crystal, space group, theory, remark, heat of formation [eV/atom], experiment
RhGe, "Pnma, #62", DFT (PBEsol), -, -0.59, formation enthalpy -113.8 kJ/mol (direct synthesis calorimetry)
AlBN2, "Pmc2_1, #26", DFT (PBE), doubtful: it includes the strain energy of another functional's geometry, -1.05, -